{"formula": "SnSiC2", "sg": "R3m", "case": "+0.8% biaxial strain in the (0001) plane", "xc": "PET-OMAD-S (machine-learned potential)", "softest optical mode frequency at q = 0 (negative if unstable) [cm⁻¹]": 169.6}
{"formula": "SnSiO4", "sg": "P2", "case": "at 1.5 GPa", "xc": "DFT-PBE", "calculated energy gap [eV]": 2.30}
{"formula": "Y2VN2O2", "sg": "P-6m2", "case": "at 2.5 GPa", "xc": "DFT-PBE", "mean density of states in a window of roughly ±0.2 eV centred on E_F [states/eV per atom]": 0.446, "electron spin polarization in an energy window around E_F [%]": 83.25, "largest atomic spin magnetic moment [μB]": 0.584}
{"formula": "L11 PtCu", "sg": "R-3m", "case": "+2% biaxial strain in the (0001) plane, other dimensions held", "xc": "EAM (force field)", "total energy per atom referenced to zero strain [meV atom⁻¹]": 14.04, "mean in-plane stress (negative in compression) [GPa]": 8.470}
{"formula": "LiC", "sg": "Immm", "case": "-1.5% biaxial strain in the (100) plane", "xc": "DFT-PBE", "CBM effective mass [mₑ]": 0.60}
{"formula": "PbGe7", "sg": "I-42m", "xc": "MACE-MPA-0 (machine-learned potential)", "elastic stiffness coefficient c44 [GPa]": 37.41}
{"formula": "Ba3ZrHf2O9", "sg": "P-3m1", "xc": "DFT-PBEsol", "softest optical mode frequency at q = 0 (negative if unstable) [cm⁻¹]": 84.52}
{"formula": "Fe3GeS4O", "sg": "P-6m2", "xc": "DFT-PBE", "mass per unit volume [g cm⁻³]": 4.163, "average nearest-neighbour interatomic distance [Å]": 2.223, "a-axis lattice constant [Å]": 7.038, "lattice parameter c [Å]": 3.575, "⟨d_NN⟩ (Fe site, 5-fold coordination) [Å]": 2.463}
{"formula": "Co3N4", "sg": "Fd-3m", "xc": "WC", "mean density of states in a window of roughly ±0.4 eV centred on E_F [states/eV per atom]": 0.787}
{"formula": "Al4PAs3", "sg": "Amm2", "case": "+2.25% (001) biaxial strain", "xc": "GFN1-xTB (tight binding)", "cell volume per atom [Å^3/atom]": 21.9}
{"formula": "FeAl", "sg": "Pm-3m", "case": "+1% uniaxial strain along [001]", "xc": "RPBE", "magnetic moment [μB per atom]": 0.37}
{"formula": "MoSeTe", "case": "atomically thin sheet, both in-plane lattice constants changed by -2.4%", "xc": "DFT (r2SCAN)", "remark": "doubtful", "ionization potential [eV]": 5.66}
{"formula": "Nb3GeO8", "sg": "P4/mmm", "xc": "DFT-PBE", "softest optical mode frequency at q = 0 (negative if unstable) [cm⁻¹]": -171.7}
{"formula": "ZrNb3Al2C2", "sg": "P3m1", "case": "at 6 GPa", "xc": "DFT-PBEsol", "cell volume per atom [Å^3/atom]": 14.4}
{"formula": "RuNi2Ga", "sg": "Fm-3m", "xc": "LAK", "magnetic moment [μB per atom]": 0.68}
{"formula": "CoPtCu6", "sg": "P-6m2", "xc": "DFT-PBEsol", "magnetic moment [μB per atom]": 0.18}
{"formula": "InGaNb2S4Se4", "case": "sheet", "xc": "DFT-PBE", "average nearest-neighbour interatomic distance [Å]": 2.450, "thickness d from the bottommost to the topmost atom [Å]": 3.202, "a-axis lattice constant [Å]": 7.263, "b-axis lattice constant [Å]": 13.41, "⟨d_NN⟩ (Ga site, 6-fold coordination) [Å]": 2.691}
{"formula": "2H β-gallium(II) selenide", "case": "-2.25% (0001) biaxial strain", "xc": "PET-MAD-S 1.6+D3(BJ) (machine-learned potential)", "cell volume per atom [Å^3/atom]": 23.6, "lab value": "unstrained GaSe (P63/mmc): volume = 24.24 Å³/atom (diffraction)"}
{"formula": "Cu5Co3", "sg": "P-6m2", "xc": "SevenNet-l3i5 (machine-learned potential)", "bulk modulus [GPa]": 164}
{"formula": "WMoN2", "sg": "P3m1", "xc": "DFT (LDA)", "mean density of states in a window of roughly ±0.2 eV centred on E_F [states/eV per atom]": 0.647}
{"formula": "BaSrHf2O6", "sg": "P4/mmm", "case": "+2.4% uniaxial strain along [110]", "xc": "HSE06@PBE", "calculated energy gap [eV]": 5.38}
{"formula": "Pb2Ge2Se3Te3", "sg": "Cm", "xc": "AM05", "mean density of states in a window of roughly ±0.2 eV centred on E_F [states/eV per atom]": 0.481}
{"formula": "GaSb", "sg": "P4/mmm", "xc": "DFT (LDA)", "remark": "without LO-TO splitting", "maximum zone-center phonon frequency (no LO-TO splitting) [cm⁻¹]": 97, "lab value": "GaSb (zinc blende, F-43m): highest zone-centre phonon = 225.6 cm⁻¹ (Raman scattering)"}
{"formula": "CuAu-ordered AlInAs2", "sg": "P-4m2", "xc": "GW (G0W0@PBE)", "calculated energy gap [eV]": 1.20}